compound; symmetry; system; theory; remark; result; observed
Hf₃ScTi₄Si₈; Pm; +0.8% biaxial strain in the (001) plane; DFT (PBEsol); -; "unit cell dimension a 6.771 angstrom; b-axis lattice constant 3.698 angstrom; unit-cell parameter c 10.15 angstrom; volumetric mass density 6.512 g/cc; mean nearest-neighbour distance 2.521 angstrom; shortest Hf–X distance (X in the first shell) 2.662 angstrom"; -
MoCrAs₄; P2; -; DFT (PBEsol); -; E_f -0.06 eV per atom; -
TiVFe₂; P4/mmm; -; DFT (PBEsol); -; magnetization M 0.16 μB per atom; -
Na₃OCl; Pm3̄m; +2% biaxial strain in the (001) plane; DFT (PBE); -; "orientationally averaged electronic relative permittivity εr,∞ 2.881; long-wavelength refractive index n∞ averaged over polarisation directions 1.697; linear birefringence (e-ray index minus o-ray index) -0.006"; -
CsCl-type CsAu; Pm3̄m; +2% uniaxial strain along [110], other dimensions held; DFT (PBE); -; "min. optical phonon freq. at Γ (imag. as negative) 42.10 cm⁻¹; orientationally averaged electronic relative permittivity εr,∞ 4.862"; -
Sn₃SSe₂; P3̄m1; -; DFT (PBEsol); -; cell volume per atom 25.4 Å^3/atom; -
CdZn₂Te₃; P3m1; at 2 GPa; DFT (PBE); -; cell volume per atom 30.3 Å^3/atom; -
Ag₁₀Cu₂Sn₃Sb; Pm; -1.6% uniaxial strain along [010]; DFT (PBEsol); -; cell volume per atom 17.5 Å^3/atom; -
FeTe; Fm-3m; -; CHGNet 0.3.0 (machine-learned potential); "not the ground state; without LO-TO splitting"; ω_max(Γ) 84 cm⁻¹; -
rutile TiO₂; -; +1.5% uniaxial strain along [110]; GW (G0W0@PBE); -; calculated VBM–CBM gap 3.25 eV; unstrained TiO2 (rutile, P42/mnm): band gap = 3.0 eV
chalcopyrite AgGaSe₂; I4̄2d; -; DFT (PBE); doubtful: the gap is so narrow that the bands may be crossed or inverted; calculated VBM–CBM gap 0.14 eV; band gap = 1.8 eV
Rh5B4; P63/mmc; +1% uniaxial strain along [11-20]; DFT (PBEsol); -; cell volume per atom 10.6 Å^3/atom; unstrained Rh5B4 (P63/mmc): volume = 10.72 Å³/atom (diffraction)